Computed values

## AgCr4MnSe8 in F-43m, -0.8% equibiaxial strain in (001)
GGA-PBEsol results
density: 5.794 g/cm³
mean distance to the nearest neighbour: 2.463 Å
shortest distance from Ag to its first shell of neighbours: 2.509 Å
longest distance from Ag to its first shell of neighbours: 2.509 Å
strain normal to the (001) plane: 1.035 %

## BaH6V in R-3
GGA-PBEsol results
density: 3.690 g/cm³
mean distance to the nearest neighbour: 1.859 Å
lattice constant a: 6.601 Å
lattice constant c: 6.952 Å
mean distance from the H site to its first shell of neighbours: 1.751 Å

## HfMn2Ni9 in I4/mmm, I4/mmm order with 56% unlike pairs
r2SCAN meta-GGA results
density: 9.657 g/cm³
mean distance to the nearest neighbour: 2.505 Å
lattice constant a: 5.103 Å
lattice constant c: 21.57 Å

## ZrRu2Sn in Fm-3m
GGA-PBEsol results
density: 10.47 g/cm³
mean distance to the nearest neighbour: 2.769 Å
lattice constant a: 6.394 Å
mean distance from the Ru site to its 8 nearest neighbours: 2.769 Å

## C10H10Br4N2Zn in P21/c
r2SCAN+D3(BJ) results
density: 2.468 g/cm³
mean distance to the nearest neighbour: 1.337 Å
lattice constant a: 7.824 Å
lattice constant b: 20.49 Å
lattice constant c: 9.614 Å
β of the conventional cell: 108.5 °
measured: a = 7.803, b = 20.594, c = 9.76 Å (single crystal, 173 K, single-crystal X-ray diffraction, on the paper's own axes)

## MoPd10V in C2/m
r2SCAN meta-GGA results
density: 11.28 g/cm³
mean distance to the nearest neighbour: 2.711 Å
lattice constant a: 7.826 Å
lattice constant b: 7.828 Å
lattice constant c: 6.139 Å
β of the conventional cell: 108.6 °

## MoSeTe in P63mc
r2SCAN+D3(BJ) results
density: 7.358 g/cm³
mean distance to the nearest neighbour: 2.597 Å
lattice constant a: 3.418 Å
lattice constant c: 13.50 Å
mean distance from the Mo site to its 6 nearest neighbours: 2.625 Å

## In3Ga2P2Bi3 in R3m
r2SCAN meta-GGA results
density: 6.348 g/cm³
mean distance to the nearest neighbour: 2.657 Å
lattice constant a: 4.403 Å
lattice constant c: 54.83 Å
mean distance from the Bi site to its 4 nearest neighbours: 2.796 Å

## Ca2Cu2Mg in Immm
GGA-PBEsol results
density: 3.462 g/cm³
mean distance to the nearest neighbour: 2.752 Å
lattice constant a: 4.267 Å
lattice constant b: 5.948 Å
lattice constant c: 8.750 Å
mean distance from the Cu site to its 3 nearest neighbours: 2.658 Å

## HgPbSeTe in P3m1
r2SCAN meta-GGA results
density: 6.857 g/cm³
mean distance to the nearest neighbour: 2.841 Å
lattice constant a: 4.415 Å
lattice constant c: 8.811 Å
mean distance from the Hg site to its 4 nearest neighbours: 2.745 Å

## AgBi6Co in R-3
GGA-PBEsol results
density: 11.01 g/cm³
mean distance to the nearest neighbour: 2.627 Å
lattice constant a: 6.663 Å
lattice constant c: 16.72 Å
mean distance from the Bi site to its first shell of neighbours: 2.587 Å

## InLuZr4 in Cmmm
r2SCAN meta-GGA results
density: 7.622 g/cm³
mean distance to the nearest neighbour: 3.130 Å
lattice constant a: 4.521 Å
lattice constant b: 14.58 Å
lattice constant c: 4.327 Å
mean distance from the Lu site to its 12 nearest neighbours: 3.275 Å

## C6H4FN3 in Fdd2
rVV10 results
density: 1.564 g/cm³
mean distance to the nearest neighbour: 1.202 Å
lattice constant a: 14.08 Å
lattice constant b: 22.38 Å
lattice constant c: 7.390 Å
mean distance from the F site to its first shell of neighbours: 1.386 Å

## Bi2CuInO2S2 in P-4m2
r2SCAN+D3(BJ) results
density: 7.866 g/cm³
mean distance to the nearest neighbour: 2.545 Å
lattice constant a: 3.870 Å
lattice constant c: 9.758 Å
mean distance from the In site to its 4 nearest neighbours: 2.737 Å

## Cu2S3 in R-3m
r2SCAN+D3(BJ) results
density: 5.060 g/cm³
mean distance to the nearest neighbour: 2.344 Å
lattice constant a: 3.435 Å
lattice constant c: 21.52 Å
mean distance from the S site to its first shell of neighbours: 2.385 Å

## HfV5 in Cmmm
GGA-PBEsol results
density: 8.361 g/cm³
mean distance to the nearest neighbour: 2.506 Å
lattice constant a: 4.433 Å
lattice constant b: 12.72 Å
lattice constant c: 3.051 Å
mean distance from the Hf site to its 14 nearest neighbours: 2.881 Å

## Au6Pd2SbSn3 in Pmm2
GGA-PBEsol results
density: 11.97 g/cm³
mean distance to the nearest neighbour: 2.802 Å
lattice constant a: 4.516 Å
lattice constant b: 5.826 Å
lattice constant c: 9.874 Å
mean distance from the Au site to its 10 nearest neighbours: 2.851 Å

## PtSiZn2 in P63/mmc
r2SCAN meta-GGA results
density: 9.752 g/cm³
mean distance to the nearest neighbour: 2.518 Å
lattice constant a: 4.166 Å
lattice constant c: 8.020 Å
mean distance from the Si site to its 3 nearest neighbours: 2.405 Å

## SSe2Sn6Te3 in C2/m
r2SCAN meta-GGA results
density: 6.094 g/cm³
mean distance to the nearest neighbour: 3.028 Å
lattice constant a: 22.61 Å
lattice constant b: 4.362 Å
lattice constant c: 7.520 Å
β of the conventional cell: 109.2 °

## Bi2GeZr6 in P-62m, ordered P-62m structure with 42% unlike-atom pairs
r2SCAN meta-GGA results
density: 8.384 g/cm³
mean distance to the nearest neighbour: 2.898 Å
lattice constant a: 7.671 Å
lattice constant c: 8.068 Å

## TaNb2Co8Al in R3m, spins alternating (11-20) planes
GGA-PBEsol results
density: 10.00 g/cm³
mean distance to the nearest neighbour: 2.440 Å

## CuFeGa2Ir2Ti2 in I-4
GGA-PBEsol results
density: 11.44 g/cm³
mean distance to the nearest neighbour: 2.538 Å
lattice constant a: 5.860 Å
lattice constant c: 12.49 Å

## HfSe6SnZr in R-3, ordered R-3 structure with 0% unlike-atom pairs
HSE06+D3 results
density: 6.039 g/cm³
mean distance to the nearest neighbour: 2.681 Å
lattice constant a: 6.549 Å
lattice constant c: 38.30 Å

## C4Cr2TaZr in P2/m
r2SCAN meta-GGA results
remark: not the ground state
density: 8.345 g/cm³
mean distance to the nearest neighbour: 2.156 Å
lattice constant a: 5.223 Å
lattice constant b: 3.149 Å
lattice constant c: 5.470 Å
β of the conventional cell: 110.3 °